At the r²SCAN level, Cu$_{2}$HfSc$_{3}$ [#123] shows a lattice constant a of 3.212 Å, a lattice constant c of 11.06 Å, a density of 6.409 g/cm³, a mean distance to the nearest neighbour of 2.865 Å and a mean distance from Hf to its 12 nearest neighbours of 3.204 Å. According to r²SCAN+D3(BJ), Sn$_{2}$TiSe$_{6}$ [#12] (uniaxially strained by -2.4% along [010]) has a lattice constant a of 14.02 Å, a lattice constant b of 3.647 Å, a lattice constant c of 9.085 Å, a density of 5.632 g/cm³, a mean distance to the nearest neighbour of 2.623 Å and a shortest distance from Se to its first shell of neighbours of 2.575 Å. In experiments on unstrained BeO (P42/mnm), a = 4.75, c = 2.47 Å (diffraction). In experiments on unstrained BeO (β, tetragonal, P42/mnm), the density is 2.69 g/cm³ (theoretical density, high-temperature phase). According to r²SCAN, beta-beryllium monoxide ((110) in-plane biaxial strain of +1.5%) has a lattice constant a of 4.621 Å, a lattice constant c of 2.724 Å, a density of 2.857 g/cm³, a mean distance to the nearest neighbour of 1.630 Å, a shortest distance from Be to its first shell of neighbours of 1.625 Å and a longest distance from Be to its first shell of neighbours of 1.679 Å. According to r²SCAN, Cu$_{2}$Lu$_{2}$Sr$_{2}$Se$_{3}$S$_{3}$ [#8] (uniaxially strained by +3% along [010]) has a lattice constant a of 13.13 Å, a lattice constant b of 4.080 Å, a lattice constant c of 10.21 Å, a density of 5.986 g/cm³, a mean distance to the nearest neighbour of 2.540 Å and a shortest distance from Lu to its first shell of neighbours of 2.673 Å. According to r²SCAN+rVV10, ZrSSe [P21/m] has a lattice constant a of 6.073 Å, a lattice constant b of 3.732 Å, a lattice constant c of 6.459 Å, a density of 4.588 g/cm³, a mean distance to the nearest neighbour of 2.599 Å and a β of the conventional cell of 90.66 °. According to r²SCAN, BaMgAsBr [P4/nmm] has a lattice constant a of 4.769 Å, a lattice constant c of 10.38 Å, a density of 4.452 g/cm³ and a mean distance to the nearest neighbour of 2.965 Å. According to r²SCAN, GaAl2P2Sb [I-4m2] has a lattice constant a of 4.026 Å, a lattice constant c of 17.14 Å, a density of 3.674 g/cm³, a mean distance to the nearest neighbour of 2.436 Å, a shortest distance from P to its first shell of neighbours of 2.401 Å and a longest distance from P to its first shell of neighbours of 2.409 Å. According to r²SCAN, Mg2Zn3S4Se [Imm2] has a lattice constant a of 3.915 Å, a lattice constant b of 3.927 Å, a lattice constant c of 27.86 Å, a density of 3.505 g/cm³ and a mean distance to the nearest neighbour of 2.380 Å. According to HSE06+D3, silicon(IV) bromide (SiBr$_{4}$) [#121] (remark: doubtful: two programs disagree under rev-vdW-DF2) has a lattice constant a of 5.958 Å. At the r²SCAN level, In3GaPSb3 [R3m] (at 2 GPa) shows a lattice constant a of 4.390 Å, a lattice constant c of 43.21 Å, a density of 5.598 g/cm³, a mean distance to the nearest neighbour of 2.638 Å, a shortest distance from Ga to its first shell of neighbours of 2.621 Å and a longest distance from Ga to its first shell of neighbours of 2.666 Å. According to r²SCAN, Pd$_{5}$ZrAs [#123] has a lattice constant a of 4.029 Å, a lattice constant c of 7.053 Å, a density of 10.13 g/cm³ and a mean distance to the nearest neighbour of 2.619 Å. At the r²SCAN level, GaPt$_{2}$CaSr [#44] shows a lattice constant a of 4.244 Å, a lattice constant b of 5.713 Å, a lattice constant c of 9.249 Å, a density of 8.702 g/cm³ and a mean distance to the nearest neighbour of 2.786 Å. According to r²SCAN, Mg3PdAl3Ge2 [P-62m] has a lattice constant a of 6.731 Å, a lattice constant c of 4.020 Å, a density of 4.270 g/cm³ and a mean distance to the nearest neighbour of 2.637 Å. Experimentally, unstrained Ba3V2O8 (hexagonal, R-3m) has a density of 5.14 g/cm³ (298 K). Experimentally, unstrained Ba3V2O8 (R-3m) has a = 5.781, c = 21.289 Å (powder X-ray diffraction). At the r²SCAN level, Ba3V2O8 [R-3m] (-0.5% biaxial strain in the (0001) plane) shows a lattice constant a of 5.761 Å, a lattice constant c of 21.42 Å, a density of 5.194 g/cm³, a mean distance to the nearest neighbour of 1.929 Å, a shortest distance from O to its first shell of neighbours of 1.699 Å and a longest distance from O to its first shell of neighbours of 1.714 Å. At the r²SCAN level, NbHfC$_{2}$ [#166] ((11$\bar{2}$0) in-plane biaxial strain of +2%) shows a lattice constant a of 3.258 Å, a lattice constant c of 16.13 Å, a density of 10.08 g/cm³, a mean distance to the nearest neighbour of 2.278 Å, a shortest distance from C to its first shell of neighbours of 2.266 Å and a longest distance from C to its first shell of neighbours of 2.343 Å. In experiments on Al (phase not stated), the density is 2.7 g/cm³ (293 K, cubic). According to r²SCAN, hexagonal close-packed aluminium has a lattice constant a of 2.808 Å, a lattice constant c of 4.694 Å, a density of 2.795 g/cm³, a mean distance to the nearest neighbour of 2.808 Å and a mean distance from Al to its 12 nearest neighbours of 2.830 Å. At the r²SCAN level, ZnNaAs [#194] shows a lattice constant a of 4.158 Å, a lattice constant c of 8.660 Å, a density of 4.183 g/cm³ and a mean distance to the nearest neighbour of 2.678 Å. At the r²SCAN level, CuAuCo [#156] shows a lattice constant a of 2.711 Å, a lattice constant c of 6.495 Å, a density of 12.83 g/cm³, a mean distance to the nearest neighbour of 2.578 Å, a shortest distance from Cu to its first shell of neighbours of 2.512 Å and a longest distance from Cu to its first shell of neighbours of 2.752 Å. According to r²SCAN, Al$_{3}$NiTa$_{2}$ [#194] (under 10 GPa pressure) has a lattice constant a of 5.001 Å, a lattice constant c of 7.685 Å, a density of 10.01 g/cm³, a mean distance to the nearest neighbour of 2.539 Å, a shortest distance from Ta to its first shell of neighbours of 2.799 Å and a longest distance from Ta to its first shell of neighbours of 3.070 Å. According to r²SCAN, Sn$_{2}$RbCsO$_{3}$ [#166] (under 3 GPa pressure) has a lattice constant a of 6.015 Å, a lattice constant c of 15.21 Å, a density of 5.264 g/cm³, a mean distance to the nearest neighbour of 2.324 Å, a shortest distance from Cs to its first shell of neighbours of 3.073 Å and a longest distance from Cs to its first shell of neighbours of 3.073 Å. At the r²SCAN level, Ga2AlN2P [P3m1] (+2% biaxial strain in the (11-20) plane) shows a lattice constant a of 3.403 Å, a lattice constant c of 8.625 Å, a density of 4.398 g/cm³, a mean distance to the nearest neighbour of 2.035 Å, a shortest distance from Ga to its first shell of neighbours of 1.978 Å and a longest distance from Ga to its first shell of neighbours of 2.062 Å. At the r²SCAN level, Bi$_{2}$In$_{2}$CuAg [#22] shows a lattice constant a of 5.623 Å, a lattice constant b of 9.856 Å, a lattice constant c of 10.23 Å, a density of 9.591 g/cm³ and a mean distance to the nearest neighbour of 2.941 Å. At the r²SCAN level, BaIn2O4 [Fd-3m] (at 6 GPa) shows a lattice constant a of 9.511 Å, a density of 6.653 g/cm³, a mean distance to the nearest neighbour of 2.225 Å, a shortest distance from O to its first shell of neighbours of 2.194 Å, a longest distance from O to its first shell of neighbours of 2.411 Å and a change in volume of -4.375 %. At the r²SCAN level, CoRuMoSi$_{3}$ [#25] shows a lattice constant a of 3.853 Å, a lattice constant b of 3.954 Å, a lattice constant c of 5.715 Å, a density of 6.489 g/cm³, a mean distance to the nearest neighbour of 2.379 Å and a mean distance from Co to its 8 nearest neighbours of 2.369 Å. At the r²SCAN level, Mo3Cr [Pm-3n] shows a lattice constant a of 4.909 Å, a density of 9.538 g/cm³ and a mean distance to the nearest neighbour of 2.527 Å. According to HSE06, Cd2GeSiAs4 [I-4] (at 3 GPa) has a lattice constant a of 5.877 Å, a lattice constant c of 10.95 Å, a density of 5.490 g/cm³, a mean distance to the nearest neighbour of 2.415 Å, a shortest distance from Cd to its first shell of neighbours of 2.610 Å and a longest distance from Cd to its first shell of neighbours of 2.615 Å. As measured, CuAl (body-centered orthorhombic) has a density of 5.13 g/cm³. According to GGA-PBEsol, CuAl [#65] has a lattice constant a of 4.968 Å, a lattice constant b of 8.627 Å, a lattice constant c of 4.142 Å, a density of 5.081 g/cm³, a mean distance to the nearest neighbour of 2.496 Å and a mean distance from Cu to its 10 nearest neighbours of 2.500 Å. At the r²SCAN level, BaNi3 [R-3m] (-1% uniaxial strain along [0001]) shows a lattice constant a of 4.087 Å, a lattice constant c of 15.79 Å, a density of 6.836 g/cm³, a mean distance to the nearest neighbour of 2.488 Å, a shortest distance from Ba to its first shell of neighbours of 2.845 Å and a longest distance from Ba to its first shell of neighbours of 2.845 Å. In experiments on Cu2GeTe3 (Imm2), a = 4.212 Å (X-ray powder diffraction, on the paper's own axes). In experiments on unstrained Cu2GeTe3 (phase not stated), the density is 5.92 g/cm³. At the r²SCAN level, Cu2GeTe3 [Imm2] (+2% biaxial strain in the (010) plane) shows a lattice constant a of 4.373 Å, a lattice constant b of 12.49 Å, a lattice constant c of 6.051 Å, a density of 5.855 g/cm³, a mean distance to the nearest neighbour of 2.590 Å and a shortest distance from Cu to its first shell of neighbours of 2.581 Å. At the r²SCAN level, Al$_{2}$AgNi [#160] shows a lattice constant a of 2.814 Å, a lattice constant c of 25.53 Å, a density of 6.273 g/cm³ and a mean distance to the nearest neighbour of 2.578 Å. At the r²SCAN level, Cu$_{4}$Mg$_{2}$Ca [#139] shows a lattice constant a of 6.600 Å, a lattice constant c of 5.407 Å, a density of 4.835 g/cm³ and a mean distance to the nearest neighbour of 2.580 Å. At the HSE06 level, Pb$_{3}$SrO$_{4}$ [#107] shows a lattice constant a of 5.779 Å, a lattice constant c of 10.38 Å, a density of 7.409 g/cm³ and a mean distance to the nearest neighbour of 2.309 Å.